NiSi3P4 (I-42m): theory against experiment

Lattice thermal conductivity at 300 K. Measurements give 10 W/(m K) (thermal conductivity, polycrystal, 300 K, PPMS thermal transport option). Calculations give 46.39 W/(m K) with Boltzmann equation in r²SCAN, 27.13 W/(m K) with PET-MAD-S 1.6+D3(BJ) (machine-learned potential), 46 W/(m K) with r²SCAN, 36.65 W/(m K) with PET-OMat-S+D3(BJ) (machine-learned potential), 47.19 W/(m K) with Boltzmann equation in the hybrid HSE06, by the Boltzmann equation in HSE06 and 35.95 W/(m K) with GGA-PBEsol.

Lattice constant c. Measurements give 10.35 Å and 10.345 Å (tetragonal famatinite type, 300 K, powder XRD). Calculations give 10.35 Å with GGA-PBEsol, 10.36 Å with r²SCAN, 10.44 Å with GGA-PBE and 10.3 Å with DFT-LDA.

Volume. In the lab it is 17.22 Å³/atom (diffraction). Calculations give 17.7 Å³/atom with GGA-PBE, 17.32 Å³/atom with r²SCAN, 17.68 Å³/atom with SevenNet-0 (machine-learned potential), 16.92 Å³/atom with DFT-LDA, 16.98 Å³/atom with PET-MAD-S 1.6+D3(BJ) (machine-learned potential), 17.12 Å³/atom with SevenNet-l3i5+D3(BJ) (machine-learned potential), 17.35 Å³/atom with MACE-MPA-0 (machine-learned potential), 17.04 Å³/atom with PET-OMat-S+D3(BJ) (machine-learned potential), 17.27 Å³/atom with PET-OMAD-S (machine-learned potential), 17.25 Å³/atom with GGA-PBEsol and 17.22 Å³/atom with r²SCAN+rVV10.